Calculated properties

| formula | space group | case | functional | remark | highest-frequency Γ mode without LO–TO splitting [cm-1] | experiment |
|---|---|---|---|---|---|---|
| WRuIrCo | Pmmm | +1.5% uniaxial strain parallel to [100] | MACE-MPA-0 (machine-learned potential) | without LO-TO splitting | 199 | - |
| PtRuGeSi | P4mm | - | PET-OMat-S (machine-learned potential) | without LO-TO splitting | 312 | - |
| zirconium silicon telluride (ZrSiTe) | P4/nmm | - | PBE+D3(BJ) | without LO-TO splitting | 338 | - |
| WP | I41md | - | MACE-MPA-0 (machine-learned potential) | without LO-TO splitting | 385 | - |
| Mg3Cu3P4 | P-43m | - | PET-OMAD-S (machine-learned potential) | without LO-TO splitting | 358 | - |
| CdZnS2 | R3m | - | MACE-MPA-0 (machine-learned potential) | without LO-TO splitting | 305 | - |
| In2Ga3As5 | C2 | - | PET-MAD-S 1.6+D3(BJ) (machine-learned potential) | without LO-TO splitting | 254 | In0.4Ga0.6As (alloy, F-43m): highest zone-centre phonon 260 cm⁻¹ (far-infrared reflectivity) |
| SiGe | P-6m2 | - | Tersoff (force field) | without LO-TO splitting | 502 | Si0.5Ge0.5 (diamond-type random alloy, Fd-3m): highest zone-centre phonon 490 cm⁻¹ (film, 300 K, Raman scattering) |
| hexagonal nickel selenide | - | P = 7.5 GPa | PET-OMat-S (machine-learned potential) | without LO-TO splitting | 255 | - |
| GaAl2AsSb2 | Cm | - | DFT-PBEsol | without LO-TO splitting | 339 | - |
| In2AsP | P-4m2 | - | PET-OMAD-S (machine-learned potential) | without LO-TO splitting | 297 | - |
| LiBiGe2O6 | P4/mmm | P = 3 GPa | PET-OMat-S (machine-learned potential) | without LO-TO splitting | 837 | - |